Task: estimate the PBEsol result for HfIrRhIn [I-4m2].
Answer: E_form -0.73 eV per atom

Q: What does HSE06 give for AlCuCo₂ [Fm3̄m] (remark: doubtful)?
A: The E_form is -0.17 eV per atom.

Task: estimate the r²SCAN+D3(BJ)-ATM result for TiAg₂MgSe₄ [I4̄] (remark: doubtful: it includes the strain energy of another functional's geometry).
Answer: E_form -0.83 eV per atom

Q: What does PBEsol give for In₂Li₂TeSe₃ [C2]?
A: The E_form is -0.77 eV per atom.

Q: What does r²SCAN+rVV10 give for RbSrMgIn [F-43m] (remark: doubtful: it includes the strain energy of another functional's geometry)?
A: The E_form is 0.03 eV per atom.

Q: What does TM give for Sc2PtCuAl4 [Amm2] (remark: doubtful: it includes the strain energy of another functional's geometry)?
A: The E_form is -0.68 eV per atom.

Q: What does MACE-MPA-0 (machine-learned potential) give for Mg2S3O [P21]?
A: The E_form is -1.11 eV per atom.

Q: What does LDA give for TaSrN₂ [R3̄m] (remark: doubtful: it includes the strain energy of another functional's geometry)?
A: The E_form is -1.69 eV per atom.

Task: estimate the N12 result for AlAu₂ [P2₁/m].
Answer: E_form -0.26 eV per atom
As measured, AlAu2 (phase not stated) has a formation enthalpy of -25 kcal/mol, or -0.361 eV/atom (298 K).

Q: What does r²SCAN+D3(BJ) give for BiCu₂LaO₂Se₂ [P4mm]?
A: The E_form is -1.49 eV per atom.

Task: estimate the HSE06 result for RuAu3 [Cmmm].
Answer: E_form 0.38 eV per atom

Q: What does r²SCAN+SOC give for Zn₂Cd₂MgTe₅ [I4̄m2]?
A: The E_form is -0.64 eV per atom.

Task: estimate the r2SCAN result for kesterite-type CZGSe.
Answer: E_form -0.44 eV per atom

Q: What does PBEsol give for Al₂Ga₂Mg [I4/mmm]?
A: The E_form is -0.04 eV per atom.

Task: estimate the LDA result for MgZrIrIn [F-43m].
Answer: E_form -0.55 eV per atom

Q: What does WC give for ZnAuAgMgCa [C222₁] (remark: doubtful: it includes the strain energy of another functional's geometry)?
A: The E_form is -0.41 eV per atom.

Task: estimate the GAM result for YGaH6 [R-3m].
Answer: E_form 0.22 eV per atom

Q: What does r²SCAN+D3(BJ) give for Ca₂Ba₂IBr₇ [Cm]?
A: The E_form is -2.49 eV per atom.

Q: What does SCAN+rVV10 give for InZn₂AgO₄ [I4̄2m]?
A: The E_form is -1.32 eV per atom.

Q: What does PET-OMat-S+D3(BJ) (machine-learned potential) give for SbSeCl [P63mc]?
A: The E_form is -0.65 eV per atom.

Q: What does SCAN+rVV10 give for Ti2SnS5Se [P3m1]?
A: The E_form is -1.15 eV per atom.

Q: What does LDA give for In₂SrBa [P4/mmm]?
A: The E_form is -0.56 eV per atom.

Q: What does LDA give for Ni2In3 [P-3m1] (remark: doubtful: it includes the strain energy of another functional's geometry)?
A: The E_form is -0.23 eV per atom.
Measurements on it find a formation enthalpy of -104 kJ/mol, or -0.215 eV per atom (at 298 K).

Q: What does vdW-DF2 give for Hf2TiRh3Ni2B [Amm2]?
A: The E_form is -0.68 eV per atom.